Calculated properties

crystal	symmetry	method	cell volume per atom [Å³ per atom]	expt.
SnGe	Pmma	GGA-PBEsol	29	-
zinc-blende CdS	-	MACE-MPA-0 (machine-learned potential)	26	volume 24.81 Å³/atom (diffraction)
Fe₂Pt₂NiPd	P1, No. 1	EAM (force field)	13	-
Zr5GaSn3	P63/mcm	GGA-PBEsol	21	volume 21.21 Å³/atom (diffraction)
WMo₂AlN₄	Cm, No. 8	GGA-PBE	13	-
InGa5P3Sb2As	Pm	GGA-PBEsol	24	-
α-Ca	-	GGA-PBE	42	volume 43.93 Å³/atom (298 K, diffraction)
CSi₃	P3m1, No. 156	MACE-MPA-0 (machine-learned potential)	15	-
ZrSn₂GeO₈	I-4, No. 82	MACE-MPA-0+D3(BJ) (machine-learned potential)	11	-
FeCo2NiB2	Fmm2	PET-OMat-S (machine-learned potential)	9	-
ZnTiAs₂S₈	C2, No. 5	rev-vdW-DF2	22	-
ZrSiO₄	F-43m, No. 216	GGA-PBEsol	23	ZrSiO4 (I41/amd): volume 10.94 Å³/atom (diffraction)